DFT results

[PBE] B2 RhGa (Pm-3m): volume = 14 Å³/atom [observed: volume 13.55 Å³/atom (diffraction)]
[r2SCAN] Nb3As7 (Im-3m): volume = 19 Å³/atom